When GaAgO2 (I-42d, tetragonal) ([110] axis strained uniaxially by -1.2%) is calculated with HSE, the atomic volume is 13.7 Å³ per atom. In the lab, unstrained GaAgO2 (Pna21) shows a volume of 13.59 Å³/atom (293 K, diffraction).